We ran DFT-r2SCAN on an ultrathin sheet of orthorhombic SnSe [Pnma] (3-layer-thick film) and found that its electron affinity is 3.58 eV. In experiments on SnSe (orthorhombic (GeS-type, Pnma)), the electron affinity is 4.03 eV ((100) face, photoemission plus optical absorption). When a Na substitutional on Zr in ordered Hf<sub>0.25</sub>Zr<sub>0.75</sub> [P6<sub>3</sub>/mmc] (8.33% Na-doped) is calculated with DFT-PBEsol, the length of lattice vector a is 6.387 Å, the c lattice constant is 5.055 Å, the average nearest-neighbor distance at the 12-coordinate dopant site is 3.171 Å and the volumetric strain based on volume per atom is 0.274 %. When the (11-20) surface of In<sub>2</sub>NP [P3m1] (d<sub>slab</sub> = 5.7 Å) is calculated with PBE+D3(BJ), the VBM depth below vacuum is 5.18 eV. We ran WC on the (110) surface of CsTlClI [P4mm] (6.8 Å film) and found that its VBM depth below vacuum is 5.01 eV. We ran DFT-PBE on ordered Si<sub>0.25</sub>Ge<sub>0.75</sub>O<sub>2</sub> [Immm] and found that its calculated maximum gap around the Fermi energy is 1.908 eV and its calculated highest occupied to lowest unoccupied eigenvalue gap is 1.908 eV. When the (100) surface of Ni<sub>4</sub>As<sub>3</sub>Bi [Imm2] (d<sub>slab</sub> = 3.7 Å) is calculated with DFT (LDA) (remark: doubtful: it includes the strain energy of another functional's geometry), the γ<sub>surf</sub> is 0.88 J m⁻². When an ultrathin sheet of SnGeSeTe [Pm] (2-layer-thick film) is calculated with PBE0@PBE, the calculated VBM–CBM gap is 1.10 eV. When zinc-blende ZnSe [F-43m] is calculated with HSE06@PBE, the calculated VBM–CBM gap is 2.53 eV. Experimentally, it has a band gap of 2.8 eV (bulk).